Formula; Space group; Method; Remark; Volume per atom [A^3/atom]; experiment
orthorhombic Mo2AsP; Pmc21, No. 26; WC; -; 15.2; -
monoclinic Mo2MnV2Co; C2/m, No. 12; DFT (r2SCAN); -; 12.9; -
Ge3Si3N8; Cc; DFT (r2SCAN); -; 11.4; -
monoclinic Ba2In2O5; C2/m, No. 12; DFT (r2SCAN); -; 17.2; Ba2In2O5 (Ima2): volume 16.97 Å³/atom (diffraction)
monoclinic ZrTa2MoC3; Cm, No. 8; hybrid DFT (HSE06); -; 12.4; -
tetragonal MnCo3Ni4Al8; I4/mmm, No. 139; DFT (r2SCAN); doubtful; 12.0; -
triclinic Sr4Ca4MgAg3; P1, No. 1; DFT (PBEsol); -; 34.9; -
tetragonal SnGeO4; I41md, No. 109; rigid-ion Morse (force field); -; 10.7; -
Zr8C4N; R-3m; PET-MAD-S 1.6 (machine-learned potential); -; 16.0; -
rhombohedral Li2BaCd2Ge2; R-3m, No. 166; PET-MAD-S 1.6 (machine-learned potential); -; 23.1; -
Ni3PdCu; Cmcm; hybrid DFT (HSE06); doubtful; 12.6; -
Ti2InGa; P4/mmm; DFT (r2SCAN); -; 17.2; -